First-principles data

Calculations on Ag₂AlY₃ in P3̄m1, no. 164 with PET-OMAD-S (machine-learned potential) yield an E_form of -0.37 eV/atom.
With rigid-ion Morse (force field), we obtain for MgO in P3m1, no. 156 (on the lattice of ZnO) a frequency of the lowest Γ-point optical mode (negative values denote imaginary frequencies) of 72.04 1/cm.
Calculations on AuFRaSe in P4/nmm, no. 129 (-1% biaxial strain in the (110) plane) with HSE06 hybrid DFT yield a calculated energy gap of 1.07 eV.
Calculations on AlAsGa₃N₂Sb in Pmm2, no. 25 with HSE06 hybrid DFT yield a calculated energy gap of 0.00 eV.
Calculations on Ba₁₀CaLa in I4/mmm, no. 139 with HSE06 hybrid DFT (remark: doubtful: the cell and its end members may not have kept one structure) yield an alloy formation enthalpy from the P4/mmm parent compounds Ba₅Ca and Ba₅La of 2.359 meV/atom.
Calculations on Cd₃Se₄TeZn₂ in Cm, no. 8 with DFT (PBEsol) yield an E_form of -0.55 eV/atom.
With DFT (PBEsol), we obtain for AlFeMoV in P4mm, no. 99 a magnetic moment of 0.58 Bohr magnetons per atom.
Calculations on HgTe in F-43m (-4.5% biaxial strain in the (001) plane) with HSE06 hybrid DFT yield a V/N of 34.2 Å^3/atom. In the lab, unstrained HgTe (F-43m) shows a volume of 33.85 Å³/atom (diffraction).
Calculations on Cu₃Ga₂InTe₆ in Cm, no. 8 with HSE06 hybrid DFT yield a DOS near E_F (about ±0.4 eV) of 0.064 states/eV per atom and an alloy formation enthalpy from the R3m parent compounds CuGaTe₂ and CuInTe₂ of -0.590 meV/atom.
Calculations on ORb₂Se₂Zn₂ in C2/m, no. 12 with DFT (PBEsol) yield a frequency of the lowest Γ-point optical mode (negative values denote imaginary frequencies) of 68.02 1/cm, an average electronic part of the relative permittivity of 4.916 and a direction-averaged n(0) of 2.217.
With DFT (PBEsol), we obtain for Mn2P in I4/mcm a frequency of the lowest Γ-point optical mode (negative values denote imaginary frequencies) of 194.4 1/cm.
Calculations on CaRb₂Te₄Th in P2/m, no. 10 with r²SCAN+rVV10 yield a V/N of 38.8 Å^3/atom.
Calculations on AlNi₂Pd in P4/mmm, no. 123 (at 7.5 GPa) with r2SCAN meta-GGA yield a calculated energy gap of 0.00 eV.
Calculations on rock-salt OSr (-0.8% uniaxial strain along [111]) with DFT (PBEsol) yield an E_strain of 0.511 meV/atom and a uniaxial stress (+ tensile, − compressive) of -1.079 GPa.
Calculations on K2BaSrSb2 in P-4m2 with DFT (PBEsol) yield a compression modulus of 22 GPa.
Calculations on Zn2Ga3InO8 in R-3m with DFT (PBEsol) yield a frequency of the lowest Γ-point optical mode (negative values denote imaginary frequencies) of 100.8 1/cm, an average electronic part of the relative permittivity of 4.417, a direction-averaged n(0) of 2.102 and an extraordinary minus ordinary refractive index of 0.035.